First-principles data

ordered BeS0.5Te0.5 (space group I-42d) was studied in r²SCAN, where its theoretical widest gap near the Fermi level equals 2.619 eV and its theoretical gap between filled and empty levels equals 2.619 eV.

Within HSE06, a neutral Na-site vacancy (VNa) (site 2 of 2) in Na2YInI6 (space group R3) (30 atoms/cell) is found to have a theoretical widest gap near the Fermi level of 2.153 eV, a theoretical gap between filled and empty levels of 0.502 eV, a net spin moment of the cell of 1 μB and a largest spin moment on one atom of 0.347 μB.

BaAl2S2Se2 (space group Cccm) was studied in r2SCANh, where its theoretical widest gap near the Fermi level equals 4.343 eV and its theoretical gap between filled and empty levels equals 4.343 eV.

Within DD-r2SCANH+SOC, Zn6S5Te (space group C2) is found to have a theoretical widest gap near the Fermi level of 3.167 eV and a theoretical gap between filled and empty levels of 3.167 eV.

Within PBEsol, a neutral Cu-on-Te antisite in a sheet of Cu2TeCl6 (36-atom cell) is found to have a theoretical widest gap near the Fermi level of 1.395 eV and a theoretical gap between filled and empty levels of 0.000 eV.

Within rVV10, an Ag-on-Sc substitution (AgSc) in thortveitite-type Sc2Ge2O7 (space group C2/m) (25% Ag doping) is found to have a theoretical widest gap near the Fermi level of 2.471 eV and a theoretical gap between filled and empty levels of 0.271 eV.

Within DSH, a Re-on-Zn substitution (ReZn) (site 2 of 2) in 4H-ZnS (space group P63mc) (1 of 16 replaced) is found to have a theoretical widest gap near the Fermi level of 1.298 eV and a theoretical gap between filled and empty levels of 0.000 eV. In the lab, undoped ZnS (4H, P63mc) shows a band gap of 3.85 eV.

Within evGW0@r2SCAN, Sc3PdAg3O8 (space group C2/m) is found to have a theoretical widest gap near the Fermi level of 2.822 eV and a theoretical gap between filled and empty levels of 2.822 eV.

A neutral S interstitial in Cs2CdS2 (space group Ibam) (50-atom cell) was studied in r²SCAN, where its theoretical widest gap near the Fermi level equals 2.709 eV and its theoretical gap between filled and empty levels equals 2.709 eV.

Within HSE06, SrSnO3 (space group P21/m) is found to have a theoretical widest gap near the Fermi level of 4.018 eV and a theoretical gap between filled and empty levels of 4.018 eV. In the lab, SrSnO3 (orthorhombic perovskite, Pnma) shows a band gap of 4.27 eV (indirect).

Within r²SCAN, ordered ZnSe0.5Te0.5 (space group P-4m2) is found to have a theoretical widest gap near the Fermi level of 1.476 eV and a theoretical gap between filled and empty levels of 1.476 eV. Measurements on ZnSe0.5Te0.5 (alloy, F-43m) find a band gap of 2.12 eV.

Within B1WC, a Si-on-Ti substitution (SiTi) in Ruddlesden–Popper Sr3Ti2O7 (1 of 8 replaced) is found to have a theoretical widest gap near the Fermi level of 3.189 eV and a theoretical gap between filled and empty levels of 3.189 eV. When undoped Sr3Ti2O7 (I4/mmm) is measured, the band gap is 3.14 eV (powder, UV-visible diffuse reflectance).

Within DD-RSH-CAM, a neutral La-site vacancy (VLa) in LaZn3N3 (space group P63/mmc) (42 atoms/cell) is found to have a theoretical widest gap near the Fermi level of 1.416 eV, a theoretical gap between filled and empty levels of 0.000 eV, a net spin moment of the cell of 1 μB and a largest spin moment on one atom of 0.257 μB.

3R beta-CuCNS was studied in HSE06, where its theoretical widest gap near the Fermi level equals 3.530 eV and its theoretical gap between filled and empty levels equals 3.530 eV. When it is measured, the optical gap is 3.6 eV (β, p-type, absorption edge at 345 nm, diffuse reflectance).

Within HSE06+D3(BJ), a Te-on-S substitution (TeS) in 2H-SnS2 (space group P-3m1) (1 of 18 replaced) is found to have a theoretical widest gap near the Fermi level of 1.820 eV and a theoretical gap between filled and empty levels of 1.820 eV. When undoped SnS2 (2H polytype, hexagonal layered, P-3m1) is measured, the band gap is 2.48 eV (single crystal, 0 K, FTIR optical absorption).

Within CAM-B3LYP, a neutral O-site vacancy (VO) (next to 5 Mg and 1 Zn) in ordered Mg0.5Zn0.5O (space group P2/m) (32 atoms/cell) is found to have a theoretical widest gap near the Fermi level of 5.255 eV and a theoretical gap between filled and empty levels of 5.255 eV. In experiments on Mg0.5Zn0.5O (alloy), the band gap is 4.5 eV (film, metastable solid solution).

Within r²SCAN, Ni substituting for Zn in orthorhombic ZnSiN2 (space group Pna21) (1 in 8) is found to have a theoretical widest gap near the Fermi level of 1.663 eV and a theoretical gap between filled and empty levels of 1.663 eV.

Within r2SCAN+D3(BJ)-ATM, a neutral S-site vacancy (VS) (site 4 of 5) in Cd7HgS7Se (space group Cm) (32 atoms/cell) is found to have a theoretical widest gap near the Fermi level of 1.644 eV and a theoretical gap between filled and empty levels of 1.644 eV.

Within LDA, a W-on-vanadium substitution (W_V) in scheelite-type ScVO4 (1 of 8 replaced) is found to have a theoretical widest gap near the Fermi level of 2.191 eV and a theoretical gap between filled and empty levels of 0.000 eV. In experiments on undoped ScVO4 (I41/amd), the optical gap is 3.49 eV (77 K, lowest band of the luminescence excitation spectrum).

Within r²SCAN, neutral antisite Sb on the As sublattice (SbAs) (site 3 of 5) in Ga2Al6As5Sb3 (space group Cm) (48 atoms/cell) is found to have a theoretical widest gap near the Fermi level of 0.429 eV and a theoretical gap between filled and empty levels of 0.429 eV.

A neutral Na-site vacancy (VNa) (site 2 of 2) in NaO (space group P63/mmc) (32 atoms/cell) was studied in MS-B86bl, where its theoretical widest gap near the Fermi level equals 2.473 eV and its theoretical gap between filled and empty levels equals 0.000 eV.

Neutral antisite In on the P sublattice (InP) (site 1 of 4) in ordered In0.25Al0.75P (space group R3m) (32 atoms/cell) was studied in HISS, where its theoretical widest gap near the Fermi level equals 0.292 eV and its theoretical gap between filled and empty levels equals 0.000 eV.

Within HSE06, an Y-on-Sn substitution (YSn) in pyrite-type SnO2 (1 of 8 replaced) is found to have a theoretical widest gap near the Fermi level of 2.537 eV, a net spin moment of the cell of 1 μB and a largest spin moment on one atom of 0.214 μB. Experiment gives undoped SnO2 (tetragonal, P42/mnm) a band gap of 3.6 eV.

Within PBEsol, Sn3Ge2SiN8 (space group R3m) is found to have a theoretical widest gap near the Fermi level of 0.685 eV and a theoretical gap between filled and empty levels of 0.685 eV.

Within HSE06, Pb3S2Se (space group Cm) is found to have a theoretical widest gap near the Fermi level of 0.914 eV and a theoretical gap between filled and empty levels of 0.914 eV.

Within AM05+U, Au substituting for W in WO3 (space group P-421m) (1 in 8) (remark: doubtful) is found to have a theoretical widest gap near the Fermi level of 0.223 eV. As measured, undoped WO3 (P21/c) has a band gap of 2.7 eV.

A Te-on-P substitution (TeP) (site 1 of 2) in Al3PAs2 (space group Pm) (1 of 8 replaced) was studied in r²SCAN, where its theoretical widest gap near the Fermi level equals 1.687 eV and its theoretical gap between filled and empty levels equals 0.000 eV.

Within HSE06, Lu substituting for Ca in scheelite-type CaMoO4 (space group I41/a) (12.5% Lu) (remark: doubtful: the run may have ended in a false, metastable or unconverged electronic or spin state) is found to have a theoretical widest gap near the Fermi level of 4.081 eV, a theoretical gap between filled and empty levels of 0.000 eV and a largest spin moment on one atom of 0.250 μB. In the lab, undoped CaMoO4 (tetragonal scheelite, I41/a) shows a band gap of 4.5 eV (single crystal, optical absorption).

A neutral Cd vacancy (site 4 of 8) in Cd2SSe (space group R3m) (48-atom cell) was studied in r²SCAN, where its theoretical widest gap near the Fermi level equals 0.985 eV and its theoretical gap between filled and empty levels equals 0.000 eV.

TeO3 (space group R-3c) was studied in M06-SX, where its theoretical widest gap near the Fermi level equals 3.400 eV and its theoretical gap between filled and empty levels equals 3.400 eV. Experiment gives it a band gap of 3.25 eV (VF3-type rhombohedral (phase I, beta-TeO3), powder).

In3AsSSe2 (space group Pmn21) was studied in HSE06, where its theoretical widest gap near the Fermi level equals 1.059 eV and its theoretical gap between filled and empty levels equals 1.059 eV.

Within HSE06, Hg substituting for Zn (site 2 of 2) in β-ZnP2 (space group P21/c) (1 in 16) (remark: doubtful: the cell isn't fully relaxed) is found to have a theoretical widest gap near the Fermi level of 1.421 eV and a theoretical gap between filled and empty levels of 1.421 eV. In experiments on undoped ZnP2 (beta, monoclinic, P21/c), the band gap is 1.6 eV (exciton optical spectroscopy).